First-principles data

With r2SCAN, we obtain for In3BP4 (Pmm2) a mass density of 4.597 g/cc, an average nearest-neighbor distance ⟨dNN⟩ of 2.276 angstrom, a unit-cell edge length a of 3.888 angstrom, a b-axis length of 7.880 angstrom, a cell length c of 5.649 angstrom and an average of the 4 shortest interatomic distances from the In site of 2.536 angstrom. Calculations on ordered In0.8Ga0.2P0.4Sb0.6 (#160) with TM (remark: doubtful: the cell isn't fully relaxed) yield a mean atomic volume of 29.4 Å3/atom. With HISS, we obtain for Sc4TiVNi6 (#12) a calculated VBM–CBM gap of 0.00 eV. Calculations on AgAl4Si (#166) with PBEsol yield a mean atomic volume of 18.1 Å3/atom. Calculations on ScPdNi4 (#216) (+1.5% uniaxial deformation along [110]) with PBEsol yield a lowest Γ-point phonon frequency excluding acoustic modes (imaginary reported as negative) of 120.1 cm^-1. With PBEsol, we obtain for Na2AgAuSe2 (P-6m2) (remark: without LO-TO splitting) an ω_max(Γ) of 184 cm^-1. Calculations on ordered Cd0.5Zn0.5Se (#186) with r2SCAN yield a mass density of 5.423 g/cc, an average nearest-neighbor distance ⟨dNN⟩ of 2.506 angstrom, a unit-cell edge length a of 4.154 angstrom, a cell length c of 13.76 angstrom and an average of the 4 shortest interatomic distances from the Cd site of 2.621 angstrom. Calculations on La3ScO (#221) with mBEEF yield an electronic DOS in a window of about ±0.2 eV centered on the Fermi energy of 0.925 states/eV per atom. Experimentally, GaN (P63mc) has a transverse speed of sound of 4.444 km/s (single crystal, average of measured single-crystal elastic constants) and a Debye temperature of 600 K (298 K). Experimentally, GaN (wurtzite, P63mc) has a Poisson's ratio of 0.23 and a longitudinal speed of sound of 8 km/s. With PBEsol, we obtain for gallium mononitride (#36) a second-order elastic constant C44 of 91.78 GPa, a νH of 0.260, a polycrystalline longitudinal elastic wave velocity vl of 7.370 km/s, a vt (polycrystal) of 4.200 km/s and a Debye characteristic temperature from elastic data of 618.2 K. Calculations on Mg3RhAg2 (#123) with optPBE-vdW yield a mean atomic volume of 17.4 Å3/atom. When unstrained MoIr (Pmma) is measured, the band gap is 0 eV (a metal, no gap). With HSE06, we obtain for B19 MoIr (Pmma) (-3% uniaxial strain along [001], other dimensions held) a calculated VBM–CBM gap of 0.00 eV. Calculations on SrNi2Si2 (#139) (-2.4% isotropic strain within the (001) plane) with PBEsol yield an electronic DOS in a window of about ±0.2 eV centered on the Fermi energy of 0.601 states/eV per atom, a strain energy of 10.54 meV atom⁻¹ and an avg. in-plane stress (+ = tension) of -4.292 GPa. With PET-OMAD-S (machine-learned potential), we obtain for GaBP2 (#156) (+1.6% isotropic strain within the (10-10) plane) a mean atomic volume of 15.9 Å3/atom. Experimentally, CoF3 (R-3c) has a volume of 12.09 Å³/atom (diffraction). Calculations on cobaltic fluoride (#167) with r2SCAN+rVV10 yield a mean atomic volume of 11.3 Å3/atom. With PBEsol, we obtain for HfPdAgGa (#216) a lowest Γ-point phonon frequency excluding acoustic modes (imaginary reported as negative) of 105.5 cm^-1. Calculations on Cs6H4IBr (C2/m) with PBEsol (remark: doubtful) yield a directional harmonic mean hole mass ⟨1/mh*⟩⁻¹ of 1.193 m0. Calculations on ordered Mg0.2Cd0.6Zn0.2Te (#160) with LDA yield an electron effective mass m* of 0.07 m0. Measurements on ZnTe (cubic, F-43m) find a band gap of 2.26 eV (300 K). Calculations on zinc telluride (#181) with GW (G₀W₀@r2SCAN) yield a calculated minimum direct band gap of 1.409 eV. Calculations on ordered NaIn0.5Ga0.5Se2 (#121) with r2SCAN+D3(BJ)-ATM+SOC yield a heat of formation of -0.96 eV per atom. With HSE06, we obtain for In2TiH6 (C2/m) a calculated VBM–CBM gap of 0.00 eV. With PBEsol, we obtain for Heusler HfCo2Sn (Fm-3m) (remark: without LO-TO splitting) an ω_max(Γ) of 200 cm^-1. With r2SCAN, we obtain for SrCd2C3N6 (#12) a directional harmonic mean hole mass ⟨1/mh*⟩⁻¹ of 1.247 m0, a Hill shear modulus of 20.12 GPa, a VRH Young's modulus of 55.90 GPa, a highest Gamma-point phonon wavenumber of the calculated cell of 2080 cm^-1, a mixing enthalpy with respect to R-3m CdCN2 and R-3m SrCN2 of 5.441 meV atom⁻¹ and a νH of 0.389. Calculations on CsTlCuAgBr3Cl (#1) with HSE06 yield a calculated VBM–CBM gap of 4.06 eV. Calculations on AuZrAsO5 (#15) with r2SCAN+rVV10 yield an electron effective mass m* of 0.64 m0. Calculations on Rb2WOCl5 (#107) with PBEsol yield a heat of formation of -1.63 eV per atom. Calculations on Pb3CdSe4 (#12) (-2.25% (010) biaxial strain, out-of-plane dimension fixed) with PBEsol yield a calculated VBM–CBM gap of 0.52 eV. With MACE-MPA-0 (machine-learned potential), we obtain for Tl2BaPtO4 (#119) a lowest Γ-point phonon frequency excluding acoustic modes (imaginary reported as negative) of -92.50 cm^-1. In experiments on PbSe (Fm-3m), the band gap is 0.27 eV (approximate). Calculations on lead monoselenide (#166) with HSE06 yield a calculated VBM–CBM gap of 0.28 eV. Calculations on ordered HgSe0.75Te0.25 (#166) with r2SCAN (remark: without LO-TO splitting) yield an ω_max(Γ) of 133 cm^-1. With PBEsol, we obtain for InTi3Ag2 (#123) a mean atomic volume of 17.1 Å3/atom. With HSE06, we obtain for BaZrPt (#129) a mean atomic volume of 29.0 Å3/atom. With optB88-vdW, we obtain for ScNb3Zr2 (#189) (remark: doubtful: it includes the strain energy of another functional's geometry) a heat of formation of 0.21 eV per atom.